Measurements on unstrained BN (P63/mmc) find a volume of 9.04 Å³/atom (diffraction). At the rev-vdW-DF2 level, h-BN (uniaxially strained by -0.75% along [0001]) shows a volume of 9 Å³ per atom. In the lab, Bi2Pt (Pa-3) shows a volume of 25.09 Å³/atom (diffraction). According to PET-MAD-S 1.6 (machine-learned potential), pyrite-type Bi2Pt has a volume of 26 Å³ per atom. According to RPBE, NiPtMo in Imm2 has a volume of 14 Å³ per atom. At the MACE-MPA-0 (machine-learned potential) level, SnSi11 in Cm (at 4 GPa) shows a volume of 22 Å³ per atom. According to PBE+U, KMn3TaO9 in Pmn21 has a volume of 13 Å³ per atom. At the optB86b-vdW level, GaInTe2 in P-6m2 shows a volume of 33 Å³ per atom. Experimentally, InN (P63mc) has a volume of 15.39 Å³/atom (diffraction). According to SevenNet-l3i5 (machine-learned potential), rocksalt InN in Fm-3m has a volume of 13 Å³ per atom. In experiments on unstrained MgSiO3 (R-3), the volume is 8.75 Å³/atom (diffraction). At the r2SCAN level, akimotoite (MgSiO3) ((0001) in-plane biaxial strain of -1.5%) shows a volume of 9 Å³ per atom.